According to PET-OMat (a learned potential that was trained on PBE), at its own relaxed structure and not DFT's, SnF4 (tin fluoride) (space group I4/mmm, #139) has a ΔE_f of -2.34 eV atom⁻¹. In experiments on SnF4 (I4/mmm), the formation enthalpy is -1188 kJ/mol (298.15 K). According to r2SCAN+rVV10, delta-Ni2Si has a ΔE_f of -0.54 eV atom⁻¹. Experimentally, it has a formation enthalpy of -140.7 kJ/mol, or -0.4861 eV/atom (298 K). At the r2SCAN+rVV10, corrected for spin-orbit coupling level, C15 GdIr2 shows a ΔE_f of -0.83 eV atom⁻¹. In the lab, GdIr2 (Fd-3m) shows a formation enthalpy of -0.71 eV/atom (powder, direct synthesis calorimetry). At the r2SCAN+D4 level, orthorhombic LaInO3 (space group Pnma, #62) shows a ΔE_f of -2.85 eV atom⁻¹. According to PBE, BaSm2Ti4O12 (space group Pm) has a ΔE_f of -3.20 eV atom⁻¹. According to revPBE+D3, orthorhombic BeSiN2 (space group Pna21) has a ΔE_f of -1.27 eV atom⁻¹. At the rVV10 level, the La-Ni compound LaNi (space group Cmcm, #63) shows a ΔE_f of -0.34 eV atom⁻¹. When it is measured, the formation enthalpy is -49.6 kJ/mol (CrB type). At the PBE0 level, pyrochlore Y2Ti2O7 shows a ΔE_f of -3.52 eV atom⁻¹. Experimentally, it has a formation enthalpy of -3874 kJ/mol, or -3.65 eV/atom (298 K). According to MS2, δ-TiH2 (space group Fm-3m, #225) has a ΔE_f of -0.57 eV atom⁻¹. Experimentally, it has a formation enthalpy of -144 kJ/mol (cubic, 298 K). According to HSE06, BiCuOSe (space group P4/nmm) has a ΔE_f of -0.69 eV atom⁻¹. According to BEEF-vdW, α-GeS has a ΔE_f of -0.30 eV atom⁻¹. When it is measured, the formation enthalpy is -69 kJ/mol (298 K). At the revPBE+D3 level, Mn3Si (manganese silicide) (space group Fm-3m, #225) shows a ΔE_f of -0.46 eV atom⁻¹. In the lab, it shows a formation enthalpy of -137 kJ/mol, or -0.356 eV/atom (298 K). According to revPBE, Cs2CrO4 (cesium chromium oxide) (space group Pnma, #62) has a ΔE_f of -1.96 eV atom⁻¹. As measured, it has a formation enthalpy of -2.1152 eV/atom (298.15 K, solution calorimetry). According to PBEsol, Ca2Ta2O7 (calcium tantalum oxide) (space group C2, #5) has a ΔE_f of -3.10 eV atom⁻¹. At the r2SCAN+rVV10, corrected for spin-orbit coupling level, CsTa3O6(SeO3)2 (space group P-3m1, #164) shows a ΔE_f of -2.35 eV atom⁻¹. At the r2SCAN+D3 level, chalcopyrite AgFeSe2 shows a ΔE_f of -0.31 eV atom⁻¹. According to PBE+D3, rutile SnO2 has a ΔE_f of -1.71 eV atom⁻¹. Experiment gives it a formation enthalpy of -138.8 kcal/mol (rutile). According to PBE, ottemannite Sn2S3 (space group Pnma) has a ΔE_f of -0.41 eV atom⁻¹. As measured, it has a formation enthalpy of -254 kJ/mol (at 298 K, by Knudsen effusion). At the r2SCAN0 level, Ag2MoO4 (space group Fd-3m) shows a ΔE_f of -1.29 eV atom⁻¹. In the lab, Ag2MoO4 (Fd-3m) shows a formation enthalpy of -206.6 kcal/mol (298 K). According to r2SCAN, Sc3CrO6 (scandium chromium oxide) (space group R-3, #148) has a ΔE_f of -3.51 eV atom⁻¹. At the optB88-vdW level, D022 TiAl3 shows a ΔE_f of -0.40 eV atom⁻¹. Experimentally, it has a formation enthalpy of -34 kcal/mol. At the rev-vdW-DF2 level, USi3 (uranium silicide) (space group Pm-3m, #221) shows a ΔE_f of -0.36 eV atom⁻¹. Measurements on it find a formation enthalpy of -132.2 kJ/mol (direct-reaction calorimetry). At the RPBE level, Dy4GaSbS9 (space group Aea2, #41) shows a ΔE_f of -1.47 eV atom⁻¹. According to PBE0, scheelite-type BaMoO4 has a ΔE_f of -2.60 eV atom⁻¹. Experiment gives BaMoO4 (I41/a) a formation enthalpy of -1548 kJ/mol. According to BLYP, Na2W2O7 (sodium tungsten oxide) (space group Cmce, #64) has a ΔE_f of -2.37 eV atom⁻¹. Measurements on Na2W2O7 (Cmce) find a formation enthalpy of -2401 kJ/mol. At the AM05 level, delta-NaAsSe2 shows a ΔE_f of -0.52 eV atom⁻¹. According to RPBE, Y2Mo4O15 (yttrium molybdenum oxide) (space group P21/c, #14) has a ΔE_f of -2.37 eV atom⁻¹. At the optB86b-vdW level, Li2Pt3B (lithium platinum boride) (space group P4332, #212) shows a ΔE_f of -0.55 eV atom⁻¹. At the BEEF-vdW, with its ensemble's spread level, siderite (FeCO3) (space group R-3c) shows a ΔE_f of -1.22 eV atom⁻¹. As measured, FeCO3 (R-3c) has a formation enthalpy of -172.8 kcal/mol. At the BLYP level, the Ho-Au compound HoAu3 (space group Pmmn, #59) shows a ΔE_f of -0.80 eV atom⁻¹. At the SCAN level, Bi12GeO20 (space group I23, #197) shows a ΔE_f of -1.22 eV atom⁻¹. At the optB86b-vdW level, beta-UO3 shows a ΔE_f of -3.06 eV atom⁻¹. When it is measured, the formation enthalpy is -1220 kJ/mol (β).